Computed values

Crystal, Symmetry, Theory, Modulus of rigidity [GPa], Young's modulus E [GPa], measured
MoCoP2, "P63/mmc, No. 194", DFT-r2SCAN, 129, 324, -
GdYb2SnN, "P4/mmm, No. 123", DFT-r2SCAN, 61.4, 147, -
Gd2YbMg2, "I4/mmm, No. 139", DFT-PBE, 21, 51, -
Ti2CN, I41/amd, DFT-r2SCAN, 213, 510, "Ti2CN (alloy, Fm-3m): Young's modulus 430 GPa (sound velocity)"